First-principles data

Q: What does DFT-PBE give for TiZrBa₂O₆ (space group No. 225)?
A: The computed smallest direct gap is 2.383 eV.

Q: What does GW (G0W0@PBE) give for B₃P₂As (space group No. 119) (-0.5% uniaxial strain parallel to [100])?
A: The computed smallest direct gap is 1.801 eV.

Q: What does WC give for Ta₃SbN₄O₄ (space group No. 8)?
A: The hole mass (harmonic mean over directions) is 1.277 m_e.

Q: What does DFT-PBEsol give for a sheet of SnSiSSe3 (remark: without LO-TO splitting)?
A: The highest zone-center phonon is 422 cm⁻¹.

Task: estimate the MS2 result for VW₂Ti₃N₆ (space group No. 38) (at a pressure of 6 GPa).
Answer: volume 9 Å³ per atom

Q: What does DFT-PBE give for TiBaO₂S (space group No. 25)?
A: The volume is 18 Å³ per atom.

Task: estimate the GW (G0W0@PBEsol) result for CuBr (space group No. 194).
Answer: computed band gap 1.2 eV
Experimentally, CuBr (zinc blende, F-43m) has a band gap of 2.91 eV (300 K).

Q: What does MACE-MPA-0 (machine-learned potential) give for Ni₇PtGe₂Si₆ (space group No. 6) (remark: without LO-TO splitting)?
A: The highest zone-center phonon is 391 cm⁻¹.

Q: What does PET-OMat-S (machine-learned potential) give for KEuPd5Cu5 (space group Cmm2) (+0.75% biaxial strain in the (001) plane)?
A: The volume is 18 Å³ per atom.

Q: What does AM05 give for CsCl-type SiRu (space group Pm-3m) (+1.6% biaxial strain in the (001) plane)?
A: The lowest optical phonon at the zone centre (negative if imaginary) is 225.2 cm⁻¹.

Q: What does DFT-PBE give for Si (space group I4/mmm) (started as Immm)?
A: The density is 3.199 g/cm³, the mean distance to the nearest neighbour is 2.650 Å, the lattice constant a is 3.317 Å, the lattice constant c is 2.650 Å and the shortest distance from Si to another atom is 2.650 Å.
In the lab, Si (α) shows a density of 2.33 g/cm³ (298 K).

Q: What does DFT-PBE give for SiSn (space group No. 216)?
A: The formation energy is 0.2 eV per atom.

Q: What does PET-OMAD-S (machine-learned potential) give for Al₂Pd (space group No. 225)?
A: The shear modulus (Hill average) is 44.61 GPa, the Young's modulus (Hill average) is 119.3 GPa, the elastic constant C11 is 170.7 GPa, the elastic constant C12 is 97.45 GPa, the elastic constant C44 is 50.92 GPa and the Poisson's ratio (Hill average) is 0.337.

Q: What does MACE-MPA-0 (machine-learned potential) give for Al5N2P2As (space group Cm)?
A: The lowest optical phonon at the zone centre (negative if imaginary) is 97.54 cm⁻¹.

Q: What does PBE+rVV10L give for InLuLa₂O₆ (space group No. 146)?
A: The volume is 15 Å³ per atom.

Task: estimate the PET-OMat-S (machine-learned potential) result for PtSr₂TeO₆ (space group No. 87).
Answer: volume 14 Å³ per atom

Task: estimate the DFT-r2SCAN result for SnAg (space group No. 194).
Answer: density of states within about 0.2 eV of the Fermi level 0.358 states/eV per atom

Q: What does r2SCAN+D3(BJ) give for AlBNP (space group No. 187)?
A: The volume is 16 Å³ per atom.

Task: estimate the DFT-r2SCAN result for Ta3WN4 (space group Imm2) (-1% biaxial strain in the (010) plane).
Answer: longest distance from Ta to its first shell of neighbours 2.223 Å and strain normal to the (010) plane 0.472 %

Task: estimate the DFT (LDA) result for Nb5Te4 (space group I4/m) (on the lattice of Nb5Se4).
Answer: computed band gap 0.0 eV

Task: estimate the DFT-PBEsol result for wurtzite SiC (initial structure: wurtzite).
Answer: lowest optical phonon at the zone centre (negative if imaginary) 253.4 cm⁻¹, mean electronic relative permittivity 7.128, long-wavelength refractive index (mean over directions) 2.670 and birefringence (extraordinary less ordinary index) 0.071
As measured, it has an electronic permittivity of 6.84 (along c, long-wavelength limit of Cauchy fit to measured indices) and a refractive index of 2.6686 (2H, at 500 nm). As measured, SiC (phase not stated) has a size of the birefringence of 0.043 (single crystal, at 589 nm).

Q: What does PET-MAD-S 1.6 (machine-learned potential) give for MoHfO₅ (space group No. 5) (at a pressure of 8 GPa)?
A: The volume is 11 Å³ per atom.

Q: What does PET-MAD-S 1.6 (machine-learned potential) give for ZrGe₂N₄ (space group No. 160)?
A: The lowest optical phonon at the zone centre (negative if imaginary) is 94.41 cm⁻¹.

Task: estimate the DFT-PBE result for MnMo (space group No. 65).
Answer: volume 14 Å³ per atom

Task: estimate the DFT-r2SCAN result for a 2D sheet of InS (both in-plane lattice constants changed by +1.5%).
Answer: computed smallest direct gap 2.224 eV

Q: What does DFT-r2SCAN give for Nb₂TiZrN₄ (space group No. 160) (under biaxial strain of -1% in the (0001) plane)?
A: The lattice constant a is 3.094 Å, the lattice constant c is 30.83 Å, the density is 7.425 g/cm³, the mean distance to the nearest neighbour is 2.181 Å, the shortest distance from Zr to its first shell of neighbours is 2.241 Å and the longest distance from Zr to its first shell of neighbours is 2.258 Å.

Q: What does DFT-r2SCAN give for Al₅InN₆ (space group No. 8)?
A: The volume is 11 Å³ per atom.

Task: estimate the DFT-PBEsol result for SnGe₂C₃ (space group No. 44) (in the SnSi₂C₃ lattice).
Answer: computed smallest direct gap 1.527 eV

Q: What does PW91 give for AgRu3 (space group Pm-3m)?
A: The density of states within about 0.2 eV of the Fermi level is 1.442 states/eV per atom, the mean Fermi velocity is 3.505 10⁵ m/s, the spin polarisation near the Fermi level is 17.64 % and the largest spin moment on one atom is 0.453 μB.

Q: What does DFT-PBE give for monoclinic WP₂ (-0.8% uniaxial strain parallel to [010])?
A: The density of states within about 0.2 eV of the Fermi level is 0.267 states/eV per atom.

Task: estimate the DFT-r2SCAN result for CdPbS₂ (space group No. 156) (at a pressure of 2 GPa).
Answer: lattice constant a 4.125 Å, lattice constant c 7.781 Å, density 5.557 g/cm³, mean distance to the nearest neighbour 2.585 Å, shortest distance from S to its first shell of neighbours 2.509 Å and longest distance from S to its first shell of neighbours 2.745 Å

Q: What does PET-MAD-S 1.6 (machine-learned potential) give for rutile SnO₂ (space group No. 136) (under biaxial strain of +2.4% in the (110) plane)?
A: The volume is 13 Å³ per atom.
In experiments on unstrained SnO2 (P42/mnm), the volume is 11.92 Å³/atom (diffraction).